{"compound": "Ge3 Se1 Te2", "space_group": "Pmmn, #59", "method": "DFT (PBEsol)", "calculated VBM–CBM gap [eV]": 0.36}
{"compound": "Ag1 Ga1 S2", "space_group": "P3m1, #156", "method": "HSE06 hybrid DFT", "calculated VBM–CBM gap [eV]": 1.83, "measured": "Ag1 Ga1 S2 (I-42d): band gap 2.73 eV"}
{"compound": "Bi2 Se6 Sr1", "space_group": "P-31m, #162", "method": "HSE06 hybrid DFT", "calculated VBM–CBM gap [eV]": 0.00}
{"compound": "Pb4 Se3 Sn1 Te2", "space_group": "R-3m, #166", "method": "HSE06 hybrid DFT", "calculated VBM–CBM gap [eV]": 0.70}
{"compound": "La1 Mn1 O6 Sb1", "space_group": "P312, #149", "system": "+2% biaxial strain in the (0001) plane", "method": "HSE06 hybrid DFT", "calculated VBM–CBM gap [eV]": 3.89}
{"compound": "Br5 Cs2 Li2 Na1", "space_group": "P-1, #2", "method": "HSE06 hybrid DFT", "calculated VBM–CBM gap [eV]": 5.41}
{"compound": "Pd6 Si1", "space_group": "P4/mmm, #123", "system": "at 2 GPa", "method": "r2SCAN meta-GGA", "calculated VBM–CBM gap [eV]": 0.00}
{"compound": "Al4 Co2 Mn1", "space_group": "R-3m, #166", "method": "DFT-LDA", "calculated VBM–CBM gap [eV]": 0.00}
{"compound": "Co3 Pt2 Rh1", "space_group": "Pmm2, #25", "method": "PBEsol+DMFT", "calculated VBM–CBM gap [eV]": 0.00}
{"compound": "Mn2 Ni3 Pd3", "space_group": "Pmmm, #47", "method": "r2SCAN meta-GGA", "calculated VBM–CBM gap [eV]": 0.00}
{"compound": "Al1 As2 In1", "space_group": "P3m1, #156", "method": "SCAN0", "calculated VBM–CBM gap [eV]": 2.14}
{"compound": "Al6 As1 Sb5", "space_group": "Cm, #8", "method": "SCAN", "calculated VBM–CBM gap [eV]": 1.33}
{"compound": "BaSr2CaZr2Ti2O12", "space_group": "R3m", "method": "r2SCAN+rVV10", "calculated VBM–CBM gap [eV]": 2.97}
{"compound": "Ag3 Ir3 Ru2", "space_group": "Pmm2, #25", "system": "on the lattice of Ru2Co3Ag3", "method": "HSE12", "calculated VBM–CBM gap [eV]": 0.00}
{"compound": "MgV2O6", "space_group": "P-31m", "method": "DFT (PBEsol)", "calculated VBM–CBM gap [eV]": 1.65}
{"compound": "wurtzite ZnS", "space_group": "P6₃mc, #186", "method": "HSE06 hybrid DFT", "calculated VBM–CBM gap [eV]": 3.36, "measured": "band gap 3.91 eV (2H, 2 K, gap at Gamma)"}
{"compound": "C6H21BN3P", "space_group": "Cc", "method": "HISS", "calculated VBM–CBM gap [eV]": 6.83}
{"compound": "C3 Hf3 N1 Zr1", "space_group": "Amm2, #38", "method": "MN12-SX", "calculated VBM–CBM gap [eV]": 0.00}
{"compound": "Cu2 Ga4 V1 Zr1", "space_group": "P4mm, #99", "system": "+3% uniaxial strain along [100], other dimensions held", "method": "HSE06 hybrid DFT", "calculated VBM–CBM gap [eV]": 0.00}
{"compound": "Hg1 In2 Pt3", "space_group": "P4/mmm, #123", "system": "+4.5% biaxial strain in the (001) plane, other dimensions held", "method": "BEEF-vdW", "remark": "doubtful: it relaxed to a cell whose proportions differ from the given one's by over 8%", "calculated VBM–CBM gap [eV]": 0.00}
{"compound": "Au2 Sn2 Y1", "space_group": "P4/nmm, #129", "method": "HSE06 hybrid DFT", "calculated VBM–CBM gap [eV]": 0.00}
{"compound": "C₁₀H₆Cl₂N₄", "space_group": "P-1, #2", "method": "DFT-LDA", "calculated VBM–CBM gap [eV]": 1.59}
{"compound": "BaAl2O4", "space_group": "P6322", "method": "HSE06 hybrid DFT", "calculated VBM–CBM gap [eV]": 5.61, "measured": "BaAl2O4 (P63): optical gap 6.5 eV (roughly, at 10 K, by ultraviolet excitation spectroscopy, on a powder)"}
{"compound": "TiRhPtCu", "space_group": "Pmmm", "method": "DFT-LDA", "calculated VBM–CBM gap [eV]": 0.00}
{"compound": "Ag4 Fe1 Lu5", "space_group": "P4/mmm, #123", "system": "on the lattice of Sc5FeAg4", "method": "PBEsol+DMFT", "calculated VBM–CBM gap [eV]": 0.00}
{"compound": "Co1 Ni3 Sn2", "space_group": "P-3m1, #164", "method": "HSE06 hybrid DFT", "calculated VBM–CBM gap [eV]": 0.00}
{"compound": "Ag4 In1 Sb1 Sn2", "space_group": "I4/mmm, #139", "method": "WC", "calculated VBM–CBM gap [eV]": 0.00}
{"compound": "Co2 Fe1 Se4", "space_group": "C2/m, #12", "method": "DFT (PBEsol)", "calculated VBM–CBM gap [eV]": 0.00}
{"compound": "Ba1 Cu2 Si2 Y1", "space_group": "P-3m1, #164", "system": "on the lattice of BaYCu2Ge2", "method": "HSE03", "calculated VBM–CBM gap [eV]": 0.00}
{"compound": "C2 N2 Te1", "space_group": "Cmce, #64", "system": "at 3 GPa", "method": "PBE0-1/3", "calculated VBM–CBM gap [eV]": 5.26}
{"compound": "Kr", "space_group": "P6₃/mmc, #194", "method": "HSEsol", "calculated VBM–CBM gap [eV]": 8.62, "measured": "Kr (solid): band gap 11.6 eV (ionization to conduction band bottom)"}
{"compound": "C₉H₇As₃", "space_group": "P-1, #2", "method": "CAM-B3LYP", "calculated VBM–CBM gap [eV]": 4.12}